| compound | symmetry | experiment | method | calculated band-gap energy [eV] |
|---|---|---|---|---|
| γ-N | - | N2 (Pa-3): optical gap = 8.5 eV (film, 6 K, VUV absorption) | evGW@r2SCAN | 14.67 |
| C12H12F4CuN2 | P-1 | - | r2SCAN+D3(BJ)-ATM | 1.71 |